Simulation summary

EAM (force field) run on Pt2PdNi3 in P2/m finished: lowest optical phonon at the zone centre (negative if imaginary) = 56.21 cm⁻¹
HSE run on Ag2CdPbS3Te in Cm (remark: doubtful) finished: calculated band gap = 0.24 eV
optB86b-vdW run on Zr3Hf3GeSi2 in P-62m (remark: doubtful: it includes the strain energy of another functional's geometry) finished: formation energy = -0.72 eV/atom
PET-OMat-S (machine-learned potential) run on Ti8NiHg3 in P4/mmm finished: elastic constant C44 = 75.13 GPa, Poisson's ratio (Hill average) = 0.336, longitudinal speed of sound in a polycrystal = 4.392 km/s, transverse speed of sound in a polycrystal = 2.182 km/s, elastic Debye temperature = 280.8 K
r²SCAN run on Fe2Se3O12 in P21/c (remark: not the ground state; without LO-TO splitting) finished: highest zone-center phonon frequency = 978 cm-1
GAM run on Na3CrH6 in C2/m finished: formation energy = -0.02 eV/atom
r²SCAN run on bismuth tantalate in Cmc21 finished: hole mass (harmonic mean over directions) = 1.375 m_e
r²SCAN run on NbV5 in Cmmm finished: density of states within about 0.2 eV of the Fermi level = 1.607 states/eV per atom
GGA-PBEsol run on Lu3BiO6 in R-3 (remark: doubtful) finished: hole mass (harmonic mean over directions) = 2.150 m_e
SevenNet-l3i5 (machine-learned potential) run on Hf4Fe3Co in Pmmm (remark: without LO-TO splitting) finished: highest zone-center phonon frequency = 195 cm-1
PBEsol+DMFT run on Na2MnSnSe4 in I-4, under uniaxial strain of -1.2% in the [001] direction finished: largest lasting moment of a d shell in the paramagnet = 4.739 μB, largest instantaneous moment of a d shell = 4.766 μB
GGA-PBEsol run on MoAu5 in P-62m finished: volume = 16.7 Å³/atom
PBE0 run on NaAuH2S2 in Pm, same cell size and shape as NaAgH2S2 finished: calculated band gap = 2.68 eV
MACE-MPA-0 (machine-learned potential) run on Ta4RhAl in I422 (remark: without LO-TO splitting) finished: highest zone-center phonon frequency = 359 cm-1
HSE run on Ca2ZnS3 in P-3m1 finished: calculated band gap = 3.50 eV
evGW0@r2SCAN run on Li2MoS4 in Fd-3m finished: calculated smallest direct gap = 2.197 eV
HSE run on Sr4CaZn in P4/mmm, (001) in-plane biaxial strain of -3.6%, no out-of-plane cell relaxation finished: density of states within about 0.2 eV of the Fermi level = 0.947 states/eV per atom, energy relative to the unstrained cell = 13.81 meV/atom, mean in-plane stress, positive in tension = -1.446 GPa
GGA-PBEsol run on In3Al2Ga2P2As5 in Cm finished: volume = 24.2 Å³/atom
HSE06+D3(BJ) run on Hf2S2TeSe in Pmc21 finished: calculated smallest direct gap = 0.579 eV
GGA-PBEsol run on CaZnBiSb in I4/mmm, under biaxial strain of +1% in the (100) plane finished: volume = 25.8 Å³/atom
r²SCAN run on Pb3Be3S2Se4 in Cm, under uniaxial strain of +0.75% in the [010] direction finished: onset of strong absorption (10 per μm) = 2.424 eV, reflectance at 589 nm = 28.75 %, refractive index at 589 nm = 3.278, extinction coefficient at 589 nm = 0.319, refractive index at 193 nm = 1.793, extinction coefficient at 193 nm = 1.924
GGA-PBEsol run on ScGeBiTe4, nanosheet, +0.75% in-plane biaxial strain finished: calculated smallest direct gap = 0.887 eV
LDA run on bismuth niobate in Cmcm finished: calculated band gap = 2.41 eV; vs measured: BiNbO4 (phase not stated): band gap = 2.6 eV
MACE-MPA-0+D3(BJ) (machine-learned potential) run on orthorhombic BaSi2 in Pnma finished: volume = 27.8 Å³/atom; vs measured: volume = 29.03 Å³/atom (diffraction)